Computed values

Calculations on Al2 B1 La1 (P6222) with SevenNet-l3i5 (machine-learned potential) yield a volume per atom of 19 Å³/atom. With PET-OMat-S (machine-learned potential), we obtain for Co1 P6 Te2 (P-62m) (remark: doubtful: it relaxed to a cell whose proportions differ from the given one's by over 8%) a volume per atom of 22 Å³/atom. With PBE+U, we obtain for Cs1 Cu1 F6 Mn1 (C2/c) a volume per atom of 17 Å³/atom. With SevenNet-0 (machine-learned potential), we obtain for manganese monosulfide (MnS) (R-3m) ((0001) in-plane biaxial strain of -1.6%) a volume per atom of 17 Å³/atom. In the lab, unstrained MnS (F-43m) shows a volume of 21.95 Å³/atom (diffraction). Calculations on Ge1 Si2 (I-4m2) with GFN1-xTB (tight binding) yield a volume per atom of 23 Å³/atom. With MACE-MPA-0 (machine-learned potential), we obtain for ordered Ca0.5Sr0.5SnO3 (P4/mmm) (at 3 GPa) a volume per atom of 13 Å³/atom. With DFT (PBEsol), we obtain for Al2 Cu1 Ir1 Ni2 (P-4m2) a volume per atom of 15 Å³/atom. With r2SCAN+rVV10, we obtain for PbGe3Se4 (Pm) (+3% biaxial strain in the (001) plane) a volume per atom of 26 Å³/atom.